Computed values

crystal, symmetry, case, theory, remark, mean atomic volume [Å³ per atom], experiment
ferroelectric NbLiO3, "R3c, no. 161", -3% (11-20) biaxial strain, PBEsol, -, 10.1, unstrained NbLiO3 (R3c): volume 10.55 Å³/atom (diffraction)
Mg2KRbF6, "P4/mmm, no. 123", -0.8% (001) biaxial strain, PBEsol, -, 12.9, -
Hf4Si3Ge, "P2/m, no. 10", -, PBEsol, -, 17.5, -
GeTaCSn, "Pmm2, no. 25", at 10 gigapascals, PBE, -, 18.3, -
CoMnSb, I-4m2, -, PBEsol, not the ground state, 15.9, -
MgZnO2, R-3m, +2% biaxial strain in the (0001) plane, rigid-ion Morse (force field), -, 9.5, -
BaTiS3, P3m1, -, MACE-MPA-0 (machine-learned potential), -, 24.4, BaTiS3 (P63/mmc): volume 22.92 Å³/atom (diffraction)
C2Si3, "R3m, no. 160", -, PBEsol, -, 11.8, -
Ga4Al2P3Bi3, P-4m2, -, LDA, -, 24.7, -
hexagonal La2O3, P-3m1, -1% uniaxial strain along [0001], PET-OMat-S+D3(BJ) (machine-learned potential), -, 16.1, unstrained La2O3 (Ia-3): volume 18.62 Å³/atom (diffraction)
cubic TiSnO3, -, -, TPSS, -, 12.1, -
SnSiGe2, "P-4m2, no. 115", uniaxial strain ε = -2% along [100], GFN1-xTB (tight binding), -, 25.1, -
LiNaS2, "P63/mmc, no. 194", -, r2SCAN, -, 19.3, -
Sn2GeSiO8, "R3m, no. 160", -, PBEsol, -, 23.6, -
SnGe11, "P3m1, no. 156", -, GFN1-xTB (tight binding), -, 24.9, -
Al3In2Sc3N8, "Cm, no. 8", +2.25% (010) biaxial strain, PBE, -, 11.1, -
Cd2SSe, P3m1, +1% uniaxial strain along [0001], Stillinger-Weber (force field), -, 26.4, -
Al4In3P3As4, "R3m, no. 160", +0.8% (0001) biaxial strain, PET-OMAD-S+D3(BJ) (machine-learned potential), -, 23.5, -
Ag2MnSnS4, I-42m, -, PBEsol, -, 22.6, -
Ti3ZrO8, "Cmmm, no. 65", -, r2SCAN+D3(BJ)-ATM, -, 10.9, -
Ni2FeCr, "Pmmm, no. 47", -, PBEsol, -, 10.7, -
hcp Ir, -, -, optB88-vdW, -, 14.7, Ir (Fm-3m): volume 14.15 Å³/atom (diffraction)
SnSi5Ge6, "C2, no. 5", +2% (010) biaxial strain, PET-MAD-S 1.6 (machine-learned potential), -, 22.9, -
hexagonal close-packed Ni, -, -, PBEsol, -, 10.4, Ni (Fm-3m): volume 10.94 Å³/atom (diffraction)